{"compound": "tetragonal Ta3Cu2", "space_group": "No. 139", "method": "HSE06", "lowest optical phonon at the zone centre (negative if imaginary) [cm⁻¹]": 97.90}
{"compound": "monoclinic La2TaNbSe8", "space_group": "No. 5", "method": "PBEsol", "shear modulus (Hill average) [GPa]": 22.54, "Young's modulus (Hill average) [GPa]": 60.27, "Poisson's ratio (Hill average)": 0.337, "longitudinal speed of sound in a polycrystal [km/s]": 3.795, "transverse speed of sound in a polycrystal [km/s]": 1.882, "elastic Debye temperature [K]": 213.0}
{"compound": "SrO", "space_group": "P63/mmc", "method": "rigid-ion Morse (force field)", "remark": "without LO-TO splitting", "highest zone-center phonon [cm-1]": 412, "expt.": "SrO (Fm-3m): highest zone-centre phonon 224 cm⁻¹"}
{"compound": "cubic MgYAuGa", "space_group": "No. 216", "system": "+2% strain applied along the [110] axis", "method": "MACE-MPA-0 (machine-learned potential)", "lowest optical phonon at the zone centre (negative if imaginary) [cm⁻¹]": 72.73}
{"compound": "tetragonal ZrAuGe2", "space_group": "No. 129", "method": "HSE12s", "volume [Å³/atom]": 18.0}
{"compound": "orthorhombic Cs2CaI3Cl", "space_group": "No. 71", "method": "PBEsol", "formation energy [eV/atom]": -1.91}
{"compound": "tetragonal KLiZnS2", "space_group": "No. 119", "method": "B1WC", "calculated smallest direct gap [eV]": 3.576}
{"compound": "cubic RhBiS", "space_group": "No. 198", "method": "r2SCAN", "remark": "without LO-TO splitting", "highest zone-center phonon [cm-1]": 311}
{"compound": "monoclinic Ge2STeSe2", "space_group": "No. 8", "method": "rVV10", "volume [Å³/atom]": 30.4}
{"compound": "monoclinic Sr2CaPbTe4", "space_group": "No. 10", "method": "BEEF-vdW", "elastic Debye temperature [K]": 195.5}
{"compound": "tetragonal Ca4AuCu", "space_group": "No. 97", "system": "under biaxial strain of +1% in the (001) plane", "method": "r2SCAN", "strain normal to the (001) plane [%]": -0.736}
{"compound": "Y2ZrN3", "space_group": "I4/mmm", "method": "r2SCAN", "elastic constant C33 [GPa]": 402.4, "elastic constant C44 [GPa]": 139.1, "Poisson's ratio (Hill average)": 0.201, "longitudinal speed of sound in a polycrystal [km/s]": 7.828, "transverse speed of sound in a polycrystal [km/s]": 4.786, "elastic Debye temperature [K]": 658.1}
{"compound": "rhombohedral ordered In0.2Ga0.8P", "space_group": "No. 160", "system": "+2% axial strain along [0001] at fixed cross-section", "method": "HSE06", "calculated band gap [eV]": 1.84}
{"compound": "orthorhombic La5Si", "space_group": "No. 65", "method": "PBEsol", "formation energy [eV/atom]": -0.18}
{"compound": "Mn2CoSn", "space_group": "F-43m", "system": "+2% biaxial strain in the (111) plane, other dimensions held", "method": "r2SCAN", "remark": "without LO-TO splitting", "highest zone-center phonon [cm-1]": 237}
{"compound": "monoclinic Mg4ZnCdO6", "space_group": "No. 12", "method": "r2SCAN", "lowest optical phonon at the zone centre (negative if imaginary) [cm⁻¹]": 115.6, "mean electronic relative permittivity": 3.611, "long-wavelength refractive index (mean over directions)": 1.900}
{"compound": "tetragonal MgGa2SiN4", "space_group": "No. 121", "system": "under biaxial strain of +1.5% in the (001) plane", "method": "PET-MAD-S 1.6 (machine-learned potential)", "volume [Å³/atom]": 11.1}
{"compound": "rhombohedral InGa4PAs4", "space_group": "No. 160", "method": "HSEsol", "calculated smallest direct gap [eV]": 0.936, "hole mass (harmonic mean over directions) [m_e]": 0.179}
{"compound": "monoclinic InSe", "space_group": "No. 12", "system": "under biaxial strain of +1.5% in the (100) plane", "method": "DSH", "calculated band gap [eV]": 1.95, "expt.": "unstrained InSe (phase not stated): band gap 1.25 eV"}
{"compound": "orthorhombic Zr5In3", "space_group": "No. 65", "system": "at the lattice parameters of Ti5In3", "method": "PBEsol", "density of states within about 0.2 eV of the Fermi level [states/eV per atom]": 0.737}
{"compound": "tetragonal Ru2ZrGe", "space_group": "No. 123", "method": "TM", "density of states within about 0.4 eV of the Fermi level [states/eV per atom]": 0.229}
{"compound": "tetragonal PtS", "system": "-1.5% axial strain along [100] at fixed cross-section", "method": "PBEsol0+SOC", "energy relative to the unstrained cell [meV/atom]": 3.003, "uniaxial stress, positive in tension [GPa]": -3.566}
{"compound": "orthorhombic Ti2HfCN2", "space_group": "No. 44", "system": "at the lattice parameters of Ti2NbCN2", "method": "r2SCAN", "electron-phonon coupling constant λ": 0.516, "electrons' mean free path at 300 K [nm]": 6.019}
{"compound": "rhombohedral Y2SbTe", "space_group": "No. 160", "method": "PBEsol", "remark": "without LO-TO splitting", "highest zone-center phonon [cm-1]": 184}